Computed values

ordered Hg0.5Zn0.5Se0.5Te0.5 (space group R3m, rhombohedral) by PET-MAD-S 1.6+D3(BJ) (machine-learned potential) => heat of formation -0.40 eV atom⁻¹
ordered In0.5Al1.5O3 (space group R3, rhombohedral), (0001) in-plane biaxial strain of +0.8% by PBEsol => total energy per atom referenced to zero strain 1.748 meV atom⁻¹, average in-plane stress (tensile positive) 3.942 GPa
Al2Ge2Te5 (space group P-3m1, trigonal) by LDA (remark: doubtful: it includes the strain energy of another functional's geometry) => heat of formation -0.20 eV atom⁻¹
F8FeMn3 (space group P2/m, monoclinic) by PBE+U => net spin moment 0.08 μB/atom
ordered InP0.5As0.5 (space group P-4m2, tetragonal), [001] axis strained uniaxially by +2.25% by PBEsol (remark: without LO-TO splitting) => highest phonon wavenumber at q = 0 (without LO–TO splitting) 290 cm^-1
A15 PtV3 (space group Pm-3n, cubic), (110) in-plane biaxial strain of +3% by PBE => volume per atom 14.4 A^3/atom; vs experiment: unstrained PtV3 (Pm-3n): volume = 13.95 Å³/atom (diffraction)
BiCo4O7Sr (space group Cmc21, orthorhombic) by r²SCAN => net spin moment 0.01 μB/atom
AlAs2B3N2 (space group Pmm2, orthorhombic), under an applied pressure of 6 GPa by rev-vdW-DF2 (remark: doubtful: the gap is so narrow that the bands may be inverted) => electron band mass 0.41 m_0
Si-I, under an applied pressure of 1.5 GPa by r2SCAN+rVV10 => ν (Hill average) 0.232, isotropic aggregate VP 9.137 km s⁻¹, transverse wave speed cT in a polycrystalline solid 5.396 km s⁻¹, Debye temperature ΘD from the average sound velocity 658.5 K; vs experiment: Si (Fd-3m) at ambient pressure: Poisson's ratio = 0.27 (298 K), transverse speed of sound = 5.84 km/s (approximate); Si (cubic, Fd-3m) at ambient pressure: longitudinal speed of sound = 9 km/s; Si (diamond, Fd-3m) at ambient pressure: Debye temperature = 640 K (300 K)
ordered Ti2In0.5Al0.5O (space group P-6m2, hexagonal), +1.6% (10-10) biaxial strain, out-of-plane dimension fixed by optB88-vdW => average DOS within approximately ±0.2 eV of the Fermi level 0.703 states/eV per atom
Al3As5Ga3Sb (space group P3m1, trigonal), (10-10) in-plane biaxial strain of +3% by PBE => volume per atom 25.8 A^3/atom
AgCu4NiSn2 (space group R3m, rhombohedral), under an applied pressure of 4 GPa by WC => theoretical band gap 0.00 eV
O3Tl4, two-dimensional structure, in-plane εxx = εyy = +1% by HSE06@PBE => theoretical band gap 1.61 eV
NiSb3 (space group Im-3) by PET-OMat-S (machine-learned potential) => volume per atom 24.6 A^3/atom
CHf4N3 (space group Pm-3m, cubic) by PBE => average DOS within approximately ±0.2 eV of the Fermi level 0.265 states/eV per atom
TiMoHf2 (space group Fm-3m) by r²SCAN => net spin moment 0.00 μB/atom